Computed values

compound; space group; case; method; remark; result; measured
Nb8Ni3Pt; C2/m; -; r2SCAN; -; "unit-cell edge length a 8.403 Å; lattice constant b 7.162 Å; lattice constant c 6.641 Å; mass density 9.758 g/cc; average nearest-neighbour interatomic distance 2.652 Å; β (conventional cell) 108.4 degrees"; -
Co₃GeSi; Cmcm; spins ferromagnetic; PBEsol; -; "unit-cell edge length a 2.790 Å; lattice constant b 11.60 Å; lattice constant c 7.188 Å; mass density 7.924 g/cc; average nearest-neighbour interatomic distance 2.289 Å"; -
V2Sn3Se10; P-3m1; -; r2SCAN+D3(BJ); -; "unit-cell edge length a 3.711 Å; lattice constant c 30.07 Å; mass density 5.778 g/cc; average nearest-neighbour interatomic distance 2.631 Å; minimum first-shell coordination distance d_min of V 2.555 Å; d_max from V to its first coordination shell 2.557 Å"; -
VPtGa; Cmcm; -3% uniaxial strain along [010]; PBEsol; -; "unit-cell edge length a 4.383 Å; lattice constant b 7.310 Å; lattice constant c 5.282 Å; mass density 12.39 g/cc; average nearest-neighbour interatomic distance 2.522 Å; minimum first-shell coordination distance d_min of Pt 2.462 Å"; -
Mg₅S₄Te₂Zn; P3m1; -; HSE06; -; "unit-cell edge length a 4.162 Å; lattice constant c 20.36 Å; mass density 3.101 g/cc; average nearest-neighbour interatomic distance 2.494 Å"; -
orthorhombic molybdenum hexafluoride; -; -0.75% uniaxial strain along [001]; r2SCAN+D3(BJ); doubtful: the pseudopotential, basis or grid may have caused an error; "unit-cell edge length a 9.202 Å; lattice constant b 8.421 Å; lattice constant c 4.838 Å; mass density 3.719 g/cc"; "MoF6 (Pnma): a = 9.559, b = 8.668, c = 5.015 Å (diffraction, on the paper's own axes); unstrained MoF6 (orthorhombic, Pnma): density = 3.519 g/cm³ (77.16 K)"
Ni₇Sn; Fm3̄m; -; PBEsol; -; "unit-cell edge length a 7.157 Å; mass density 9.595 g/cc; average nearest-neighbour interatomic distance 2.530 Å"; -
Ta5Ru; Cmmm; -; r2SCAN; -; "unit-cell edge length a 4.655 Å; lattice constant b 13.75 Å; lattice constant c 3.225 Å; mass density 16.18 g/cc; average nearest-neighbour interatomic distance 2.778 Å"; -